First-principles data

Task: estimate the PBEsol result for Cu4Zn2TiGeS8 (space group Pm).
Answer: orientationally averaged effective hole mass (harmonic average) 0.853 mₑ, 50th-percentile optical transition energy 3.570 eV and energy of mixing ΔE_mix (reference states: Cu2ZnTiS4 and Cu2ZnGeS4, both in space group Pmn21) 0.393 meV per atom

Task: estimate the HSE06 result for Nb5Cu (space group P4/mmm).
Answer: calculated bandgap energy 0.0 eV

Task: estimate the SOGGA11 result for a neutral Ta vacancy in TaPd6Al (space group P4/mmm) (32-atom cell).
Answer: near-Fermi-level density of states (DOS, window half-width ≈ 0.4 eV) 0.610 states/eV per atom

Task: estimate the HSE06 result for the (100) facet of silver thioarsenate (Ag3AsS4) (space group Pmn2_1) (7.7 Å film).
Answer: specific surface energy 0.2 J/m2

Task: estimate the r2SCAN+SOC result for a neutral Bi-on-Sb antisite in Sc2SbBi (space group R-3m) (28-atom cell).
Answer: near-Fermi-level density of states (DOS, window half-width ≈ 0.4 eV) 0.196 states/eV per atom

Q: What does PBEsol+DMFT give for VIr2Te6 (space group C2/m)?
A: The max. long-lived d moment (PM state) is 2.433 μB and the largest instantaneous d-electron local moment is 2.812 μB.

Q: What does HSE06+D3(BJ) give for Te on the Se site (site 3 of 3) in W5S7Se3 (space group Cm) (1 in 9)?
A: The calculated width of the largest electronic gap close to EF is 1.528 eV and the calculated gap between the highest occupied and lowest unoccupied levels is 1.528 eV.
In the lab, WS1.4Se0.6 (alloy, P63/mmc) shows an optical gap of 1.81 eV (1 layer, micro-photoluminescence peak).

Task: estimate the HSEsol result for InGa2AsSb2 (space group Cm).
Answer: calculated bandgap energy 0.2 eV

Q: What does LDA give for the (110) facet of vanadium nitride (VN) (space group I4_1md) (7.5 Å film) (remark: doubtful: it includes the strain energy of another functional's geometry)?
A: The specific surface energy is 3.8 J/m2.

Task: estimate the r²SCAN result for the (001) facet of Fe4PdNi7 (space group P-1) (18.4 Å film).
Answer: total magnetic moment per atom 1.4 μ_B/atom

Q: What does r²SCAN give for Zr substituting for Y in YHOS (space group P21/m) (1 in 8)?
A: The lattice parameter along the a axis is 5.439 Å, the b-axis length is 3.893 Å, the c-axis lattice parameter is 6.299 Å, the mean distance between the dopant and its 3 nearest neighbours is 2.296 Å and the volume change per atom is -1.609 %.

Task: estimate the HSE06 result for Ag6AsPO8 (space group R3) (remark: doubtful).
Answer: volume per atom 14 A^3/atom